gallium(III) chloride (C2/m)
functional: LDA
atomic volume: 22 Å^3/atom

zincblende gallium(III) arsenide
functional: RPBE
atomic volume: 25 Å^3/atom
experiment: volume = 22.59 Å³/atom (diffraction)

ZrTi₂N₃ (I4/mmm)
functional: PET-OMAD-S (machine-learned potential)
atomic volume: 10 Å^3/atom

SnGeSSe₃ (Pm)
functional: PET-MAD-S 1.6+D3(BJ) (machine-learned potential)
atomic volume: 24 Å^3/atom

SnPbSi2CGe3 (Pm)
functional: PBEsol
atomic volume: 22 Å^3/atom

Sb4S3Se3 (P21/m)
functional: r²SCAN+D3(BJ)
atomic volume: 26 Å^3/atom

YInN₂ (P4/mmm)
functional: PBE
atomic volume: 14 Å^3/atom

eta-AuSn₄ (Ccce)
functional: SevenNet-0 (machine-learned potential)
atomic volume: 26 Å^3/atom
experiment: AuSn4 (Aea2): volume = 24.84 Å³/atom (diffraction)

HZO (P2₁)
functional: MACE-MPA-0 (machine-learned potential)
atomic volume: 12 Å^3/atom

Ta3Nb (Fm-3m)
functional: PBE
atomic volume: 18 Å^3/atom

MnFe₂Si (Fm-3m)
functional: PET-OMat-S (machine-learned potential)
atomic volume: 11 Å^3/atom
experiment: volume = 10.92 Å³/atom (diffraction)

SnGe (R-3m)
functional: PET-OMAD-S (machine-learned potential)
atomic volume: 29 Å^3/atom